Li2Ba5W3O15 (P63mc): calculated and measured properties

### Volume
| source | value | notes |
|---|---|---|
| r2SCAN+rVV10 | 13.49 Å³/atom | calculated |
| r2SCAN | 13.7 Å³/atom | calculated |
| expt. | 13.64 Å³/atom | diffraction |